ZrIrCuAl in P4̄3m was studied in DFT-PBEsol, where its V/N equals 15.4 Å^3/atom. PbHfSe3 in Pm-3m was studied in hybrid DFT (HSE06), where its V/N equals 27.4 Å^3/atom. Within r2SCAN+D3(BJ), PtZr₂S₃Se₃ in R3 is found to have a V/N of 23.0 Å^3/atom. Within DFT-PBEsol, CaYPt₂Ga in Imm2 is found to have a V/N of 20.3 Å^3/atom. Within PET-OMat-S (machine-learned potential), CoPt2Ni8 in C2/m (+0.5% biaxial strain in the (010) plane) is found to have a V/N of 11.8 Å^3/atom. Si in C2/m was studied in hybrid DFT (HSE06), where its V/N equals 20.9 Å^3/atom. In experiments on Si (Fd-3m), the volume is 20.02 Å³/atom (298 K, diffraction). AlInSe₃ in R3m was studied in PET-OMAD-S+D3(BJ) (machine-learned potential), where its V/N equals 23.1 Å^3/atom. TiSn₃S₂Se₄Te₂ in P3m1 was studied in rev-vdW-DF2, where its V/N equals 24.6 Å^3/atom. Within MACE-MPA-0 (machine-learned potential), Sb₂GaP₂As in I4mm is found to have a V/N of 22.4 Å^3/atom. HfW₂ in P6₃/mmc was studied in DFT (r2SCAN), where its V/N equals 18.2 Å^3/atom. When HfW2 (Fd-3m) is measured, the volume is 18.28 Å³/atom (diffraction). C₈H₇BrO₂ in P1̄ (6 GPa) was studied in PET-OMat-S+D3(BJ) (machine-learned potential), where its V/N equals 8.2 Å^3/atom. Experimentally, C8H7BrO2 (P-1) at ambient pressure has a volume of 10.70 Å³/atom (173 K, diffraction). Within GFN1-xTB (tight binding), ordered Hf₀.₂₅Zr₀.₇₅S₀.₇₅Se₁.₂₅ in Cm (4 GPa) (remark: doubtful: it relaxed to a cell whose proportions differ from the given one's by over 8%) is found to have a V/N of 21.8 Å^3/atom.